First-principles data

Task: estimate the MEAM (force field) result for 8H-carborundum [P63mc, hexagonal] (-1% biaxial strain parallel to (0001)).
Answer: volume per atom 10.2 Å³/atom
Measurements on unstrained SiC (8-layer polytype, P63mc) find a volume of 10.34 Å³/atom (diffraction).

Q: What does PBE give for Zr2GaS3 [P-3m1] (at 0.5 GPa)?
A: The volume per atom is 19.8 Å³/atom.